{"compound": "BaFeK3O3", "space_group": "Cmcm", "method": "r2SCAN", "atomic volume [Å3/atom]": 22.0}
{"compound": "C15 LaOs2", "space_group": "Fd-3m", "system": "no spin", "method": "PBE", "atomic volume [Å3/atom]": 19.4, "experiment": "LaOs2 (Fd-3m): volume = 19.29 Å³/atom (diffraction)"}
{"compound": "Ba7In2Ni", "space_group": "Imm2", "method": "r2SCAN", "atomic volume [Å3/atom]": 49.5}
{"compound": "TlCu3S2", "space_group": "R-3m", "method": "HSE06", "atomic volume [Å3/atom]": 25.0}
{"compound": "Cs3FPt", "space_group": "R-3c", "method": "r2SCAN", "atomic volume [Å3/atom]": 35.7}
{"compound": "Al2CeFe3", "space_group": "Cmmm", "method": "r2SCAN", "atomic volume [Å3/atom]": 16.4}
{"compound": "LiNaO4", "space_group": "C2", "method": "r2SCAN", "atomic volume [Å3/atom]": 11.4}
{"compound": "AgBr6Cs2Tc", "space_group": "Fm-3m", "method": "r2SCAN", "atomic volume [Å3/atom]": 31.6}
{"compound": "As2InK3", "space_group": "Ibam", "method": "r2SCAN", "atomic volume [Å3/atom]": 33.8}
{"compound": "Cs3InTl2", "space_group": "C2/m", "method": "PBE", "atomic volume [Å3/atom]": 51.0}
{"compound": "Mn3Fe2B2", "space_group": "Amm2", "method": "r2SCAN", "atomic volume [Å3/atom]": 10.1}
{"compound": "Sb2Sr2Te", "space_group": "I4/mmm", "method": "r2SCAN", "atomic volume [Å3/atom]": 33.7}
{"compound": "HgI6Pt2", "space_group": "P-1", "method": "r2SCAN+rVV10", "atomic volume [Å3/atom]": 35.3}
{"compound": "Nb3S5", "space_group": "Cm", "method": "PBE", "atomic volume [Å3/atom]": 18.4}
{"compound": "BBaCuO5Tb", "space_group": "P4bm", "method": "r2SCAN", "atomic volume [Å3/atom]": 12.2}
{"compound": "K4Te4Zr", "space_group": "P-421c", "method": "PBE", "atomic volume [Å3/atom]": 43.9}
{"compound": "Ni3Pt5Zn2", "space_group": "Cmmm", "method": "r2SCAN", "atomic volume [Å3/atom]": 13.5}
{"compound": "CoO2", "space_group": "I-42d", "method": "r2SCAN", "atomic volume [Å3/atom]": 18.8, "experiment": "CoO2 (Cm): volume = 10.12 Å³/atom (diffraction)"}
{"compound": "Sc2Sn3Zr3", "space_group": "P63/mcm", "method": "r2SCAN", "atomic volume [Å3/atom]": 22.6}
{"compound": "Mn5Ni10Y3", "space_group": "P6mm", "method": "r2SCAN+rVV10", "atomic volume [Å3/atom]": 14.3}
{"compound": "B2Fe2ReTa", "space_group": "Pmn21", "method": "r2SCAN", "atomic volume [Å3/atom]": 10.6}
{"compound": "ClF2OPa", "space_group": "Pnma", "method": "r2SCAN+rVV10", "atomic volume [Å3/atom]": 19.2}
{"compound": "AgAlLi2P2", "space_group": "P-4m2", "method": "r2SCAN", "atomic volume [Å3/atom]": 16.4}
{"compound": "Cl2F2K2Ni", "space_group": "I4/mmm", "method": "r2SCAN", "atomic volume [Å3/atom]": 19.1}
{"compound": "PrPt2", "space_group": "Fd-3m", "method": "r2SCAN", "atomic volume [Å3/atom]": 19.7, "experiment": "volume = 19.09 Å³/atom (diffraction)"}
{"compound": "Mn3O9Sr4", "space_group": "Immm", "method": "r2SCAN+U", "atomic volume [Å3/atom]": 12.9}
{"compound": "FHO2Si", "space_group": "P212121", "method": "r2SCAN+rVV10", "atomic volume [Å3/atom]": 11.1}
{"compound": "Sc3CoNi2Sb3", "space_group": "I-4m2", "method": "r2SCAN", "atomic volume [Å3/atom]": 18.8}
{"compound": "pyrite-type PtSb2", "space_group": "Pa-3", "method": "r2SCAN+rVV10", "atomic volume [Å3/atom]": 22.7, "experiment": "volume = 22.28 Å³/atom (diffraction)"}
{"compound": "F6Mn2Pd", "space_group": "P-31m", "method": "r2SCAN", "atomic volume [Å3/atom]": 13.1}
{"compound": "Zr3Pd4Bi4", "space_group": "Cm", "method": "PBE", "atomic volume [Å3/atom]": 24.8}
{"compound": "K3Np4O12", "space_group": "P4mm", "method": "r2SCAN", "atomic volume [Å3/atom]": 16.0}